compound  symmetry  system  measured  method  remark  volume [Å³ per atom]
Al4N3Sb  Cm, monoclinic  -  -  r2SCAN  -  14.8
ordered Cs0.5Na0.5InSi  P4mm, tetragonal  -  -  HSEsol  -  29.6
CsKSbF6  P3m1, trigonal  -  -  SevenNet-0 (machine-learned potential)  -  19.2
TlSiP  R3m, rhombohedral  -  -  r2SCAN  -  24.6
SrBi2O6  P-31m  +1.5% biaxial strain in the (10-10) plane  unstrained SrBi2O6 (P-31m): volume 15.77 Å³/atom (diffraction)  HSE06  -  16.2
LuCuO2  P6_3/mmc, hexagonal  -0.5% biaxial strain in the (10-10) plane  -  optB88-vdW  -  14.8
PdTeSe  P3m1, trigonal  -  -  HSE06  -  21.9
In5Al3Sb8  R3m  -  -  PET-MAD-S 1.6 (machine-learned potential)  -  32.8
CdHgZn4Se6  P3m1, trigonal  -  -  PET-OMat-S+D3(BJ) (machine-learned potential)  -  24.7
Cs3Br2Cl  Cmcm, orthorhombic  -  -  LDA  -  39.8
ZrTaWMo  Pm  -  -  EAM (force field)  -  17.7
Cu2HgSnS4  I-42m  -  -  LDA  -  20.5
SnMoGe2  Pmc2_1, orthorhombic  -  -  r2SCAN  -  20.5
LaNi2P2  I4/mmm, tetragonal  at 5 GPa  LaNi2P2 (I4/mmm) at ambient pressure: volume 15.47 Å³/atom (diffraction)  PET-OMat-S (machine-learned potential)  -  14.9
YInSe2  R-3m, rhombohedral  -  -  r2SCAN  -  28.6
ordered SnS0.5Se0.5  Cm, monoclinic  -  -  PBE0  doubtful: the cell's symmetry or starting geometry may have kept it from a lower structure  26.0
chalcopyrite MgSiN2  I-42d  +3% biaxial strain in the (001) plane  -  LDA  -  10.5
ordered AgAl0.5Ga0.5S0.5Se1.5  P1, triclinic  -  -  r2SCANh  -  23.8
HfTa2  P-6m2, hexagonal  -  -  HSE06  -  19.4
ZrTiSnS6  P3m1, trigonal  -1% uniaxial strain along [11-20]  -  PET-OMAD-S+D3(BJ) (machine-learned potential)  -  19.4
GaAl2P3  P3m1  -  -  LDA  -  20.1
RbMgAsCl6  P312, trigonal  -  -  PBEsol  -  29.4
RhCuAl6  P4/mmm  -  -  PBEsol  -  14.5
NbO  Pm-3m  -  volume 12.44 Å³/atom (diffraction)  HSEsol+SOC  -  12.1